First-principles data

Experimentally, bulk InAs0.4Sb0.6 (alloy, F-43m) has an optical gap of 0.1 eV (298 K, approximate composition of gap minimum; may be raised by Moss-Burstein shift, optical absorption). The (010) surface of In5As2Sb3 [Cm] (6.7 Å film) was studied in HSE06, where its calculated band gap equals 0.79 eV.

Within r2SCAN, substitutional Bi on the Ti site (BiTi) in Ag₃TiF₇ [R3m] (1 in 4) is found to have a lattice constant a of 7.299 angstrom, a lattice parameter c of 9.730 angstrom, a doped-site bond distance d_avg, averaged over the 7 nearest neighbours of 2.305 angstrom and a relative change in volume per atom of 2.927 %.

Substitutional Al on the Si site (AlSi) in CuSiO₃ [Pmma] (12.5% Al) was studied in r2SCAN+rVV10 (remark: not the ground state), where its calculated energy gap between occupied and unoccupied states equals 0.000 eV.

Within HSE12s, ordered WSe₀.₅Te₁.₅ [Pmc2₁] is found to have a calculated band gap of 1.18 eV.

the (100) Cr₈N surface [P4₂/mnm] (16.5 Å film) was studied in SevenNet-l3i5 (machine-learned potential), where its surface formation energy equals 3.13 J m-2.

Substitutional Mg on the Al site (MgAl) in B2 IrAl (1 in 16) was studied in HSE06, where its DOS near EF (about ±0.4 eV) equals 0.111 states/eV per atom.

the (110) Rh₄Pt₅Zn surface [P4/mmm] (7.7 Å film) was studied in TM, where its DOS near EF (about ±0.2 eV) equals 1.562 states/eV per atom.

Within r2SCAN, the (0001) Rh₂Cu₂Zn₃ surface [R3̄m] (6.0 Å film) is found to have a work function Φ of 4.55 eV.

Within N12, PbCd₃S₄ [Cm] is found to have a harmonic mean of the directional hole effective masses of 1.029 m0.

Within HSE06, a film, in (110) orientation, of IrCu (about 8 Å thick ({110} on the underlying tetragonal axes)) is found to have a DOS near EF (about ±0.2 eV) of 0.643 states/eV per atom.

Within HISS+SOC, the (010) wolframite-type GaNbO₄ surface (16.7 Å film) is found to have a valence band maximum below the vacuum level of 9.23 eV.

Within r2SCAN, the (001) VSi₂O₆ surface [C2/c] (7.5 Å film) is found to have a surface formation energy of 1.72 J m-2.

MgV₅Ru₆ [Immm] was studied in MACE-MPA-0 (machine-learned potential), where its bulk modulus K equals 230 GPa.

Within PET-OMAD-S (machine-learned potential), Ca3PClI2 [P4/mmm] is found to have a formation energy of -1.67 eV per atom.

Within PBEsol, Sr2V2O7 [C2/m] is found to have a lowest q = 0 optical phonon frequency ν_opt (minus sign if imaginary) of 64.85 1/cm.

In the lab, undoped Sr2SnO4 (Cmce) shows an optical gap of 4.6 eV (roughly, at an unstated temperature, by optical absorption). Within HISS, substitutional Ag on the Sr site (AgSr) in Sr₂SnO₄ [Cmce] (1 in 8) is found to have a calculated widest band gap in the vicinity of the Fermi level of 2.528 eV, a calculated energy gap between occupied and unoccupied states of 2.333 eV, a total magnetic moment per cell of 1 μ_B and a maximum site-projected spin moment of 0.449 μ_B.